First-principles data

When AuAgIn6 (space group #166) is calculated with DFT (PBE), the density is 8.228 g cm⁻³, the average nearest-neighbour interatomic distance is 3.019 Å, the cell parameter a is 5.327 Å, the c-axis length is 24.48 Å and the mean first-shell distance at the In site is 3.376 Å.
When rock-salt vanadium carbide is calculated with DFT (PBEsol), the density is 5.982 g cm⁻³, the average nearest-neighbour interatomic distance is 2.060 Å, the cell parameter a is 4.119 Å and the average of the 6 shortest interatomic distances from the C site is 2.060 Å. As measured, it has a density of 5.81 g/cm³ (NaCl type, theoretical density) and a = 4.18 Å (NaCl type).
We ran DFT (LDA) on NiPdOSe (space group #8) and found that its density is 8.039 g cm⁻³, its average nearest-neighbour interatomic distance is 2.054 Å, its cell parameter a is 5.289 Å, its cell parameter along the b axis is 3.054 Å, its c-axis length is 6.882 Å and its lattice parameter β (conventional cell) is 104.8 °.
When HgCdSeTe (space group #25) is calculated with DFT (PBE), the density is 6.500 g cm⁻³, the average nearest-neighbour interatomic distance is 2.749 Å, the cell parameter a is 4.548 Å, the cell parameter along the b axis is 4.555 Å, the c-axis length is 6.407 Å and the average of the 4 shortest interatomic distances from the Cd site is 2.772 Å.
When LuNbO4 (space group P21) is calculated with DFT (PBE), the density is 7.666 g cm⁻³, the average nearest-neighbour interatomic distance is 2.020 Å, the cell parameter a is 5.195 Å, the cell parameter along the b axis is 5.191 Å, the c-axis length is 5.398 Å and the lattice parameter β (conventional cell) is 98.95 °.
When TlBr (space group Cmcm) is calculated with DFT (r2SCAN), the density is 6.900 g cm⁻³, the average nearest-neighbour interatomic distance is 3.135 Å, the cell parameter a is 4.399 Å, the c-axis length is 4.994 Å and the average of the 7 shortest interatomic distances from the Tl site is 3.426 Å. In the lab, TlBr (CsCl type, Pm-3m) shows a density of 7.56 g/cm³.
When NaSb (space group #225) is calculated with DFT (r2SCAN), the density is 3.982 g cm⁻³, the average nearest-neighbour interatomic distance is 3.113 Å, the cell parameter a is 6.227 Å and the closest interatomic contact involving sodium is 3.113 Å. Experiment gives NaSb (monoclinic, P21/c) a density of 4.03 g/cm³ (calculated from crystal structure).
When AgAuCu2Sn4 (space group #156) is calculated with DFT (PBE), the density is 8.725 g cm⁻³, the average nearest-neighbour interatomic distance is 2.688 Å, the cell parameter a is 4.303 Å, the c-axis length is 10.76 Å and the average of the 8 shortest interatomic distances from the Ag site is 2.878 Å.
When BiSbSe3 (space group C2/m) is calculated with PBE+D3(BJ), the density is 7.032 g cm⁻³, the average nearest-neighbour interatomic distance is 2.727 Å, the cell parameter a is 14.62 Å, the cell parameter along the b axis is 4.009 Å, the c-axis length is 9.173 Å and the lattice parameter β (conventional cell) is 94.23 °.
We ran DFT (PBEsol) on HfSnS4 (space group #115) and found that its density is 5.657 g cm⁻³, its average nearest-neighbour interatomic distance is 2.497 Å, its cell parameter a is 4.323 Å, its c-axis length is 6.683 Å and its average of the 2 shortest interatomic distances from the S site is 2.497 Å.
When Hf2ZrNbSi4 (space group #25) is calculated with DFT (r2SCAN), the density is 7.845 g cm⁻³, the average nearest-neighbour interatomic distance is 2.660 Å, the cell parameter a is 3.758 Å, the cell parameter along the b axis is 7.538 Å, the c-axis length is 4.882 Å and the average of the 6 shortest interatomic distances from the Nb site is 2.653 Å.
We ran DFT (PBEsol) on ZnAl2SiO6 (space group #123) and found that its density is 4.216 g cm⁻³, its average nearest-neighbour interatomic distance is 1.905 Å, its cell parameter a is 3.592 Å, its c-axis length is 7.430 Å and its average of the 12 shortest interatomic distances from the Al site is 2.577 Å.
When KNbO3 (space group Amm2) is calculated with DFT (PBEsol), the density is 4.659 g cm⁻³, the average nearest-neighbour interatomic distance is 2.077 Å, the cell parameter a is 3.963 Å, the cell parameter along the b axis is 5.682 Å, the c-axis length is 5.698 Å and the closest interatomic contact involving niobium is 1.886 Å. Experiment gives it a density of 4.59 g/cm³ (298 K) and a = 4.007 Å (perovskite, on the paper's own axes).
We ran DFT (PBEsol) on Ge2Sn9C (space group #156) and found that its density is 5.741 g cm⁻³, its average nearest-neighbour interatomic distance is 2.589 Å, its cell parameter a is 4.344 Å, its c-axis length is 21.69 Å and its mean first-shell distance at the Sn site is 2.711 Å.
When In2Ga2PSb3 (space group #160) is calculated with DFT (PBE), the density is 5.150 g cm⁻³, the average nearest-neighbour interatomic distance is 2.650 Å, the cell parameter a is 4.425 Å, the c-axis length is 43.65 Å and the average of the 4 shortest interatomic distances from the P site is 2.566 Å.
We ran DFT (PBE) on Zn6SSe5 (space group C2/m) and found that its density is 5.984 g cm⁻³, its average nearest-neighbour interatomic distance is 2.613 Å, its cell parameter a is 6.523 Å, its cell parameter along the b axis is 11.33 Å, its c-axis length is 6.523 Å and its lattice parameter β (conventional cell) is 109.4 °.
When Pb2AlNbO6 (space group P4/mmm) is calculated with DFT (LDA), the density is 8.828 g cm⁻³, the average nearest-neighbour interatomic distance is 2.065 Å, the cell parameter a is 3.915 Å, the c-axis length is 7.736 Å and the average of the 6 shortest interatomic distances from the Nb site is 1.961 Å.
We ran DFT (PBEsol) on Li2IrS3 (space group C2/m) and found that its density is 4.014 g cm⁻³, its average nearest-neighbour interatomic distance is 2.261 Å, its cell parameter a is 12.76 Å, its cell parameter along the b axis is 6.870 Å, its c-axis length is 5.784 Å and its lattice parameter β (conventional cell) is 99.50 °.
We ran DFT (PBEsol) on potassium peroxide (space group #189) and found that its density is 2.577 g cm⁻³, its average nearest-neighbour interatomic distance is 2.074 Å, its cell parameter a is 6.994 Å, its c-axis length is 5.029 Å and its mean first-shell distance at the O site is 1.514 Å. As measured, KO (Cmce) has a density of 2.4 g/cm³.
When LiAu3 (space group #139) is calculated with DFT (r2SCAN), the density is 15.10 g cm⁻³, the average nearest-neighbour interatomic distance is 2.809 Å, the cell parameter a is 3.972 Å, the c-axis length is 8.332 Å and the average of the 12 shortest interatomic distances from the Au site is 2.855 Å.
We ran DFT (PBE) on Ni3AgBi (space group #187) and found that its density is 9.999 g cm⁻³, its average nearest-neighbour interatomic distance is 2.508 Å, its cell parameter a is 4.322 Å, its c-axis length is 5.061 Å and its average of the 8 shortest interatomic distances from the Ag site is 2.727 Å.
We ran DFT (PBEsol) on Ca2TiReO6 (space group Fm-3m) and found that its density is 5.907 g cm⁻³, its average nearest-neighbour interatomic distance is 2.091 Å, its cell parameter a is 7.727 Å and its average of the 12 shortest interatomic distances from the Ca site is 2.732 Å.
We ran rev-vdW-DF2 on alpha-GeSe (space group Pnma) and found that its density is 5.368 g cm⁻³, its average nearest-neighbour interatomic distance is 2.589 Å, its cell parameter a is 11.00 Å, its cell parameter along the b axis is 3.891 Å, its c-axis length is 4.381 Å and its closest interatomic contact involving germanium is 2.589 Å. In experiments on it, the density is 5.6 g/cm³ and a = 10.818, b = 3.833, c = 4.388 Å (powder XRD, on the paper's own axes).
We ran DFT (PBE) on Pt2Ni2GeSi (space group #187) and found that its density is 12.63 g cm⁻³, its average nearest-neighbour interatomic distance is 2.470 Å, its cell parameter a is 4.063 Å, its c-axis length is 5.595 Å and its average of the 14 shortest interatomic distances from the Pt site is 2.741 Å.